Simulation summary

r2SCAN predicts that ScNi3Ga2 (P63/mmc) has a ΔEf of -0.6 eV/atom.

r²SCAN+rVV10 predicts that a (100) slab of ScRh2Si2 (I4/mmm) (5.9 Å slab) has a WF of 4.6 eV.

HISS gives a (101) slab of BaMg2Bi2 (I4/mmm) (13.2 Å slab) a calculated bandgap of 1.2 eV.

r2SCAN predicts that a (100) slab of MoCoNi2Si5 (I-4m2) (3.8 Å slab) has an average distance from each atom to its closest neighbor of 2.278 Å, a film thickness (nucleus to nucleus) of 3.187 Å and a separation of the closest pair of atoms of 2.232 Å.

HSE06 predicts that Zn2GeSiN4 (I-4) has a calculated largest spacing between adjacent energy levels near the Fermi level of 4.020 eV and a calculated energy gap between occupied and unoccupied states of 4.020 eV.

EV93 gives a two-dimensional crystal of MnBr2 (P63mc) (3 monolayers) a net magnetic moment μ of 1.7 Bohr magnetons per atom.

PBEsol+D3 gives Tl2AlGaSe4 (I-42m) a ΔEf of -0.7 eV/atom.

M06-SX gives Cs2TlSb (Imm2) (remark: doubtful) a calculated largest spacing between adjacent energy levels near the Fermi level of 0.471 eV and a calculated energy gap between occupied and unoccupied states of 0.471 eV.

r²SCAN+SOC predicts that Au8In3 (C2/m) has a density of states within about 0.4 eV of the Fermi energy of 0.260 states/eV per atom.

PBEsol gives a neutral Rh vacancy (4-fold site) in MgRh6Si4 (P-6m2) (33-atom simulation cell) a density of states within about 0.4 eV of the Fermi energy of 0.361 states/eV per atom.

HSE06 gives PdPt11Te6 (P1) (near configuration) (remark: doubtful: it includes the strain energy of another functional's geometry) a pair association energy (negative favors association) of 0.202 eV.

PBEsol gives TiNiSi-type MnCoGe a near-EF spin polarization of -29.37 % and a largest local spin magnetic moment μ_spin of 3.012 μ_B. When it is measured, the ordered moment is 3.54 μB (for Mn, 1.2 K, neutron powder diffraction).

sX-LDA predicts that substitutional Mn on the Cu site in Cu2ZnSnS4 (I-42m) (1/8 substitution) (remark: doubtful: the moment doesn't fit the electron count, so bands are partly filled on this k-mesh) has a calculated largest spacing between adjacent energy levels near the Fermi level of 1.009 eV, a calculated energy gap between occupied and unoccupied states of 0.000 eV, a total spin magnetic moment of the cell of 4.751 μ_B and a largest local spin magnetic moment μ_spin of 4.641 μ_B.

DD-PBE0 predicts that a neutral O vacancy (site 3 of 3) in keatite (SiO2) (36-atom simulation cell) has a calculated largest spacing between adjacent energy levels near the Fermi level of 9.248 eV and a calculated energy gap between occupied and unoccupied states of 9.248 eV. When undoped SiO2 (quartz, P3121) is measured, the band gap is 9.0 eV (approximate).

PBEsol predicts that CaZnAsH (R-3m) has a ΔEf of -0.7 eV/atom.

PBEsol gives HfZrZn4 (Immm) (remark: without LO-TO splitting) a maximum zone-center phonon frequency (no LO-TO splitting) of 246 cm^-1.

HSE06 predicts that substitutional Se on the S site in Cs3RbS2 (P-4m2) (1/16 substitution) has an a-axis lattice constant of 5.726 Å, a c lattice constant of 8.098 Å, an average bond length at the dopant site (8 nearest neighbors) of 3.576 Å and a change in cell volume per atom of 0.698 %.

PET-OMAD-S (machine-learned potential) gives Ti5Mo3 (P4/mmm) a volume per atom of 16 Å3/atom.

r²SCAN+rVV10 predicts that TlMnSbI6 (P312) has a largest local spin magnetic moment μ_spin of 4.617 μ_B.

SevenNet-l3i5 (machine-learned potential) predicts that a neutral Ni vacancy in Ta2Pd9Ni (P4/mmm) (48-atom cell, chemical potentials of the pure elements) has a ΔEf of 0.3 eV.

HSE06 gives a (010) slab of La3Ni4Ga2 (C2/m) (4.2 Å slab) a calculated bandgap of 0.0 eV.

OFR2 predicts that substitutional Zn on the Pt site (site 3 of 4) in MoPt9In2 (P4/mmm) (1/18 substitution) has a density of states within about 0.4 eV of the Fermi energy of 0.588 states/eV per atom.

PBEsol gives a (100) slab of NiSeO3 (Pnma) (5.8 Å slab) (remark: not the ground state) an E_vac − E_CBM of 6.0 eV.

SCAN+rVV10 predicts that chalcopyrite ZnGeP2 (I-42d) has a calculated largest spacing between adjacent energy levels near the Fermi level of 1.413 eV and a calculated energy gap between occupied and unoccupied states of 1.413 eV. In experiments on ZnGeP2 (I-42d), the band gap is 2.2 eV (chalcopyrite, 298 K).